orthorhombic FeLuO3 by PBE → formation energy -2.37 eV per atom
perovskite BaS3Zr (Pnma), r2SCAN+rVV10 optimized structure by r2SCANh → computed smallest valence-to-conduction band separation at the same k-point 1.87 eV [lab value: band gap 1.96 eV (orthorhombic perovskite, single crystal, 80 K, photoluminescence)]